2H-MoTe2
functional: r2SCAN+rVV10
volume: 25.7 Å^3/atom
experimental value: volume = 24.96 Å³/atom (diffraction)

orthorhombic LaTaON2 (space group Fmmm)
functional: r2SCANh
volume: 13.1 Å^3/atom

tetragonal MoZn3 (space group I4/mmm)
functional: DFT-r2SCAN
volume: 14.3 Å^3/atom

Ca5Sn3H (space group I4/mcm)
functional: DFT-r2SCAN
volume: 27.7 Å^3/atom

orthorhombic Sn3Te4 (space group Cmmm)
functional: DFT-r2SCAN
volume: 33.5 Å^3/atom

rock-salt PbPo
functional: r2SCAN+rVV10
volume: 36.2 Å^3/atom
experimental value: volume = 35.77 Å³/atom (diffraction)

monoclinic La5Te7 (space group C2/m)
functional: r2SCAN+rVV10
volume: 36.5 Å^3/atom

Magnéli phase V6O11
functional: r2SCAN+rVV10
volume: 9.9 Å^3/atom
experimental value: volume = 10.00 Å³/atom (diffraction)

monoclinic Cu2In2SiS6 (space group Cc)
functional: DFT-r2SCAN
volume: 20.8 Å^3/atom

monoclinic Sc6GeSe5 (space group C2/m)
functional: DFT-r2SCAN
volume: 20.6 Å^3/atom

rhombohedral Sc2SiS (space group R-3m)
functional: DFT-r2SCAN
volume: 19.2 Å^3/atom

Zn2GaO2N (space group Cmc21)
functional: r2SCANh
volume: 11.6 Å^3/atom